Q: What does PET-OMAD-S (machine-learned potential) give for Zn₂CaSb₂ in P3̄m1, no. 164 (under an applied pressure of 0.5 GPa)?
A: The volume is 24 Å³/atom.
In the lab, Zn2CaSb2 (P-3m1) at ambient pressure shows a volume of 25.50 Å³/atom (diffraction).